[r2SCAN-L] Co2TeO3Cl2, two-dimensional crystal: ionisation energy = 6.5 eV
[HSE06+D3(BJ)] W3Mo2S6Se4 [Cm], sheet, 2 layers: ionisation energy = 5.6 eV
[PBEsol] RhLaP [I41md, no. 109], (110) slab, 5.8 Å film: work function φ = 3.4 eV
[HSE06] Rh5ZrSc4 [P4/mmm, no. 123], (110) slab, 9.0 Å film (remark: doubtful: it includes the strain energy of another functional's geometry): surface energy γ = 1.7 J m⁻²
[HSE06] CaAuZn2 [Cmcm], (001) surface, 10.2 Å film (remark: doubtful): mean density of states in a window of roughly ±0.2 eV centred on EF = 0.372 states/eV per atom
[r2SCAN+SOC] Sc3Te4 [Cmmm], Cl substituting for Te (5-fold site), 1 in 16: mean density of states in a window of roughly ±0.4 eV centred on EF = 0.451 states/eV per atom
[PBEsol] Ti5SeS3 [Cm, no. 8]: E_f = -1.3 eV per atom
[vdW-DF-C09] GaAgCa2N [P21/m, no. 11], (001) slab, 7.4 Å film: work function φ = 1.4 eV
[rev-vdW-DF2] ZnZr2N [R-3m, no. 166], substitutional Ti impurity at the Zr site, 1 in 14: mean density of states in a window of roughly ±0.4 eV centred on EF = 0.502 states/eV per atom
[LDA] Ca3Sb2P [P63]: cell volume per atom = 28 A^3/atom
[MGGAC] Nb5SiAs2 [C2/c, no. 15], neutral vacancy on the Si sublattice, 32-atom cell: mean density of states in a window of roughly ±0.4 eV centred on EF = 0.507 states/eV per atom
[PBEsol] MnSr2S2F2 [P-4m2, no. 115], substitutional In impurity at the Mn site, 1 in 4: net spin magnetisation per cell = 4.074 μB, max. atomic spin moment ms = 3.871 μB
[PET-OMat-S (machine-learned potential)] WPdP2 [P63/mmc, no. 194], (10-10) slab, 11.8 Å film: surface energy γ = 1.3 J m⁻²
[r²SCAN] Mn4ZrCaSi4 [P4/mmm, no. 123], substitutional Ta impurity at the Zr site, 1 in 4: mean density of states in a window of roughly ±0.4 eV centred on EF = 0.445 states/eV per atom, spin polarisation near the Fermi level = -29.81 %, net spin magnetisation per cell = 36.14 μB, max. atomic spin moment ms = 2.481 μB
[HSE06] Au6Ca2Sb, film with its surfaces parallel to the (10-10) planes, about 11 Å thick (on the ordered crystal's own axes), with Pt for the outermost Au: work function φ = 4.0 eV
[r²SCAN] Fe4CoAl2 [R-3m], neutral Fe-on-Al antisite, 28-atom cell, from the pure elements (remark: doubtful): formation energy E_f = 0.5 eV
[LDA] ZnSrSbF [P4/nmm, no. 129], neutral interstitial O, 32-atom cell, from the pure elements (remark: doubtful: it includes the strain energy of another functional's geometry): formation energy E_f = -2.7 eV
[r²SCAN] Sn4Zr5 [P63/mcm, no. 193], substitutional Hf impurity at the Zr site (7-fold site), 1 in 20: mean density of states in a window of roughly ±0.4 eV centred on EF = 0.546 states/eV per atom
[r2SCAN+rVV10] TaZrHfS6 [P312, no. 149], neutral vacancy on the S sublattice, 27-atom cell, from the pure elements (remark: doubtful: it includes the strain energy of another functional's geometry): formation energy E_f = 3.7 eV
[r²SCAN] K2Ag2GeS4 [Fddd], (001) surface, 20.7 Å film: surface energy γ = 0.2 J m⁻²
[LDA] GaCu2Ni3 [P-3m1, no. 164], (10-10) slab, 10.3 Å film: work function φ = 5.0 eV
[r2SCAN+SOC] MnTa3 [P4/mmm, no. 123], substitutional vanadium impurity at the Ta site (13-fold site), 1 in 24 (remark: doubtful: it includes the strain energy of another functional's geometry): energy of substitution = 0.3 eV
[PBEsol] RhPd3Te6 [R3], Br substituting for Te (site 2 of 2), 1 in 18: unit-cell edge length c = 16.23 angstrom, average distance from the dopant site to its 4 nearest neighbors = 2.819 angstrom, change in cell volume per atom = -0.493 %
[PBEsol] beta-PbO2 [P42/mnm, no. 136]: cell volume per atom = 14 A^3/atom; vs measured: volume = 13.87 Å³/atom (diffraction)
[PBEsol] Heusler ZrNi2Ga [Fm-3m], (110) surface, 8.5 Å film: work function φ = 3.9 eV
[PBEsol] okayamalite (Ca2B2SiO7), substitutional S impurity at the O site (next to 2 B), 1 in 28: energy of substitution = 6.2 eV
[AM05] Cd2Ge2PBi3 [C2, no. 5]: mean density of states in a window of roughly ±0.4 eV centred on EF = 0.141 states/eV per atom
[HSEsol] Ni2CoSe4 [C2/m, no. 12], (001) slab, 10.6 Å film: theoretical energy gap = 0.0 eV
[HSE06] ordered Mg0.75Zn0.25Pt [I4/mmm, no. 139], neutral Pt-on-Mg antisite (next to 4 Mg and 8 Pt), 32-atom cell: mean density of states in a window of roughly ±0.4 eV centred on EF = 0.217 states/eV per atom
[r2SCAN+rVV10] Pd14MnNb [P4/mmm, no. 123], neutral vacancy on the Pd sublattice (site 2 of 5), 32-atom cell, from the pure elements: formation energy E_f = 1.5 eV
[BEEF-vdW] Sc2Te3 [Immm], (010) surface, 8.7 Å film: theoretical smallest direct gap = 0.782 eV
[r²SCAN] Sn2CuPdLa [P21/m, no. 11], (010) slab, 13.4 Å film: work function φ = 4.1 eV